Simulation summary

| Compound | Space group | System | Theory | Remark | Result | observed |
|---|---|---|---|---|---|---|
| tetragonal SrTi2ZrO6 | P4/mmm, tetragonal | - | r2SCAN | - | computed bandgap 0.00 eV | - |
| Sr3Zr2TiO9 | Cmmm | +2.25% shear strain between [010] and [100] | MACE-MPA-0 (machine-learned potential) | - | E(ε) − E(0) 1.755 meV atom⁻¹; shear stress component 1.922 GPa | - |
| tetragonal Cs2PbSnI6 | P4/m, tetragonal | under biaxial strain of -3% in the (001) plane, other dimensions fixed | PBE | - | computed E_g (direct) 0.492 eV | Cs2PbSnI6 (alloy, Pnma): band gap = 1.35 eV (film, optical absorption onset) |
| hexagonal BN | - | uniaxially strained by -2.4% along [0001] | LDA (VWN) | - | computed bandgap 3.22 eV | unstrained BN (hexagonal (α-BN), P63/mmc): band gap = 6.0 eV (approximate) |
| 3R-YCuO2 | - | - | PET-OMat-S (machine-learned potential) | - | mean atomic volume 15.6 Å3/atom | - |
| rock-salt CsH | Fm-3m, cubic | - | LDA | - | ε_s 9.2 | - |
| tetragonal Au4NCl | I-4m2, tetragonal | - | LDA | doubtful: it includes the strain energy of another functional's geometry | formation energy 0.52 eV per atom | - |
| ThGeO4 | I41/a | - | r2SCAN | without LO-TO splitting | highest phonon wavenumber at q = 0 (without LO–TO splitting) 774 cm-1 | - |
| tetragonal HfTi2N3 | I4/mmm, tetragonal | under biaxial strain of +2.25% in the (001) plane, other dimensions fixed | LDA | - | N(E) within ~0.2 eV of E_F 0.412 states/eV per atom | - |
| MnFe | Pm-3m | - | PET-OMat-S (machine-learned potential) | without LO-TO splitting | highest phonon wavenumber at q = 0 (without LO–TO splitting) 260 cm-1 | - |
| CrN | I4/mmm | -2.4% uniaxial strain along [110] | PBEsol | - | computed bandgap 0.00 eV | - |
| rhombohedral Ge3Si11 | R3m, rhombohedral | uniaxially strained by +1% along [0001] | PBE0 | - | computed bandgap 1.55 eV | - |